{"compound": "IrRuCu₂Al₄", "space_group": "#156", "method": "DFT-HSE06", "electronic DOS in a window of about ±0.2 eV centered on the Fermi energy [states/eV per atom]": 0.373}
{"compound": "Sr₂FeO₃", "space_group": "#71", "method": "r2SCAN+SOC", "electronic DOS in a window of about ±0.2 eV centered on the Fermi energy [states/eV per atom]": 0.158, "maximum local spin moment [Bohr magnetons]": 2.879, "magnitude of the largest atomic orbital magnetic moment [Bohr magnetons]": 0.037, "measured": "Sr2FeO3 (phase not stated): ordered moment = 3.1 μB (for Fe)"}
{"compound": "NbCu", "space_group": "Pmmn", "method": "rSCAN", "electronic DOS in a window of about ±0.2 eV centered on the Fermi energy [states/eV per atom]": 0.542, "average Fermi velocity [10⁵ m/s]": 4.068}
{"compound": "ordered Ga₀.₅In₀.₅SbTe₃", "space_group": "#44", "method": "DFT-HSE06", "electronic DOS in a window of about ±0.2 eV centered on the Fermi energy [states/eV per atom]": 0.339}
{"compound": "ZrAuIn₂", "space_group": "#123", "method": "OFR2", "electronic DOS in a window of about ±0.2 eV centered on the Fermi energy [states/eV per atom]": 0.411, "average Fermi velocity [10⁵ m/s]": 5.811}
{"compound": "Hf₂RhAl₃", "space_group": "#166", "method": "OFR2", "electronic DOS in a window of about ±0.2 eV centered on the Fermi energy [states/eV per atom]": 0.731}
{"compound": "Ti₂Co₃", "space_group": "#139", "system": "at the lattice parameters of Fe₂Co₃", "method": "DFT-r2SCAN", "electronic DOS in a window of about ±0.2 eV centered on the Fermi energy [states/eV per atom]": 0.556, "spin polarisation near the Fermi level [%]": 12.96, "maximum local spin moment [Bohr magnetons]": 1.376}
{"compound": "rock-salt ZrN", "space_group": "Fm-3m", "method": "DFT-PBEsol", "electronic DOS in a window of about ±0.2 eV centered on the Fermi energy [states/eV per atom]": 0.325, "average Fermi velocity [10⁵ m/s]": 10.39, "unscreened plasma energy averaged over polarisation directions [eV]": 8.882, "orientationally averaged ρλ figure of merit [10⁻¹⁶ Ω m²]": 6.644, "measured": "ZrN (Fm-3m): plasma energy = 8.08 eV (film, Drude-Lorentz fit to a published dielectric function)"}
{"compound": "Al₂NiSi", "space_group": "#194", "method": "DFT-HSE06", "electronic DOS in a window of about ±0.2 eV centered on the Fermi energy [states/eV per atom]": 0.453}
{"compound": "MgPt₂In", "space_group": "#123", "method": "DFT-HSE06", "electronic DOS in a window of about ±0.2 eV centered on the Fermi energy [states/eV per atom]": 0.221, "G_Hill [GPa]": 64.62, "aggregate Young's modulus Y (VRH) [GPa]": 169.9, "C11 [GPa]": 213.3, "C12 [GPa]": 110.3, "C13 [GPa]": 126.0}
{"compound": "CoRh₂Pt", "space_group": "#119", "system": "at the lattice parameters of RuRh₂Pt", "method": "MS0", "electronic DOS in a window of about ±0.2 eV centered on the Fermi energy [states/eV per atom]": 1.255, "average Fermi velocity [10⁵ m/s]": 3.006, "spin polarisation near the Fermi level [%]": -37.38, "maximum local spin moment [Bohr magnetons]": 2.228}
{"compound": "CaCu₂In", "space_group": "#225", "method": "DFT-r2SCAN", "electronic DOS in a window of about ±0.2 eV centered on the Fermi energy [states/eV per atom]": 0.441, "average Fermi velocity [10⁵ m/s]": 7.651}
{"compound": "Cr₅Ru₃", "space_group": "#123", "method": "DFT (LDA)", "electronic DOS in a window of about ±0.2 eV centered on the Fermi energy [states/eV per atom]": 1.326}
{"compound": "LaLuP₂", "space_group": "#123", "method": "HSE12s", "electronic DOS in a window of about ±0.2 eV centered on the Fermi energy [states/eV per atom]": 0.039, "G_Hill [GPa]": 58.50, "aggregate Young's modulus Y (VRH) [GPa]": 142.2, "C11 [GPa]": 156.9, "C12 [GPa]": 65.16, "C13 [GPa]": 28.32}
{"compound": "trigonal BaSi2", "space_group": "P-3m1", "system": "+1.5% biaxial strain in the (0001) plane, other dimensions held", "method": "DFT-HSE06", "electronic DOS in a window of about ±0.2 eV centered on the Fermi energy [states/eV per atom]": 0.200, "average Fermi velocity [10⁵ m/s]": 6.122, "E_strained − E_unstrained [meV atom⁻¹]": 5.333, "average in-plane stress (σxx + σyy)/2 (tensile > 0) [GPa]": 2.186}
{"compound": "ZrTi₂InB", "space_group": "#123", "method": "r2SCAN+SOC", "electronic DOS in a window of about ±0.2 eV centered on the Fermi energy [states/eV per atom]": 0.660}
{"compound": "Ir₂Cd₃", "space_group": "#164", "system": "at the lattice parameters of Ir₂In₃", "method": "optB88-vdW", "electronic DOS in a window of about ±0.2 eV centered on the Fermi energy [states/eV per atom]": 0.738}
{"compound": "Al5N3P2", "space_group": "R-3m", "method": "optPBE-vdW", "electronic DOS in a window of about ±0.2 eV centered on the Fermi energy [states/eV per atom]": 0.180}
{"compound": "ordered In₀.₅Al₀.₅Sn", "space_group": "#123", "method": "BEEF-vdW", "electronic DOS in a window of about ±0.2 eV centered on the Fermi energy [states/eV per atom]": 0.464, "average Fermi velocity [10⁵ m/s]": 10.70}
{"compound": "Pt₅Pd", "space_group": "#65", "system": "under +4.5% shear between [001] and [100]", "method": "DFT-HSE06", "electronic DOS in a window of about ±0.2 eV centered on the Fermi energy [states/eV per atom]": 1.176, "E_strained − E_unstrained [meV atom⁻¹]": 4.600, "shearing stress (τ) [GPa]": 2.735}
{"compound": "NaPd2", "space_group": "Fd-3m", "method": "MS-PBEl", "electronic DOS in a window of about ±0.2 eV centered on the Fermi energy [states/eV per atom]": 0.482}
{"compound": "Lu₃GaC", "space_group": "#221", "method": "WC", "electronic DOS in a window of about ±0.2 eV centered on the Fermi energy [states/eV per atom]": 0.168}
{"compound": "Na2AgAuTe2", "space_group": "P-6m2", "method": "DFT-PBEsol", "electronic DOS in a window of about ±0.2 eV centered on the Fermi energy [states/eV per atom]": 0.029, "G_Hill [GPa]": 12.45, "aggregate Young's modulus Y (VRH) [GPa]": 33.24, "C11 [GPa]": 97.95, "C12 [GPa]": 66.64, "C13 [GPa]": 13.62}
{"compound": "MoN", "space_group": "P63/mmc", "system": "-1.2% biaxial strain in the (11-20) plane", "method": "MS-PBEl", "electronic DOS in a window of about ±0.2 eV centered on the Fermi energy [states/eV per atom]": 0.355, "E_strained − E_unstrained [meV atom⁻¹]": 7.542, "average in-plane stress (σxx + σyy)/2 (tensile > 0) [GPa]": -9.545}
{"compound": "Fe₂AlSi", "space_group": "#123", "system": "-3.6% biaxial strain parallel to (100)", "method": "DFT-PBEsol", "electronic DOS in a window of about ±0.2 eV centered on the Fermi energy [states/eV per atom]": 0.782, "average Fermi velocity [10⁵ m/s]": 2.974, "E_strained − E_unstrained [meV atom⁻¹]": 36.97, "average in-plane stress (σxx + σyy)/2 (tensile > 0) [GPa]": -16.08}
{"compound": "RuCoNiAl₃", "space_group": "#99", "system": "+2% biaxial strain parallel to (110)", "method": "DFT-HSE06", "electronic DOS in a window of about ±0.2 eV centered on the Fermi energy [states/eV per atom]": 0.201, "E_strained − E_unstrained [meV atom⁻¹]": 12.01, "average in-plane stress (σxx + σyy)/2 (tensile > 0) [GPa]": 7.609}
{"compound": "Ca2Au", "space_group": "Cmce", "system": "+0.5% uniaxial strain along [100]", "method": "HISS", "electronic DOS in a window of about ±0.2 eV centered on the Fermi energy [states/eV per atom]": 0.585}
{"compound": "Sc4S3", "space_group": "R-3m", "method": "r2SCAN+rVV10", "electronic DOS in a window of about ±0.2 eV centered on the Fermi energy [states/eV per atom]": 0.547}
{"compound": "SrRuRhAs2", "space_group": "I-4m2", "method": "DFT-PBEsol", "electronic DOS in a window of about ±0.2 eV centered on the Fermi energy [states/eV per atom]": 0.390, "G_Hill [GPa]": 41.50, "aggregate Young's modulus Y (VRH) [GPa]": 107.6, "C11 [GPa]": 193.1, "C12 [GPa]": 81.84, "C13 [GPa]": 56.65}
{"compound": "ordered Ga₁.₅Al₀.₅NSb", "space_group": "#156", "method": "DFT-HSE06", "electronic DOS in a window of about ±0.2 eV centered on the Fermi energy [states/eV per atom]": 0.243}
{"compound": "Pt₄Pb", "space_group": "#87", "method": "vdW-DF-cx", "electronic DOS in a window of about ±0.2 eV centered on the Fermi energy [states/eV per atom]": 0.866}
{"compound": "ZrTi₂Se₆", "space_group": "#148", "system": "+4.5% biaxial strain parallel to (0001)", "method": "optB88-vdW", "electronic DOS in a window of about ±0.2 eV centered on the Fermi energy [states/eV per atom]": 0.374, "E_strained − E_unstrained [meV atom⁻¹]": 33.59, "average in-plane stress (σxx + σyy)/2 (tensile > 0) [GPa]": 4.825}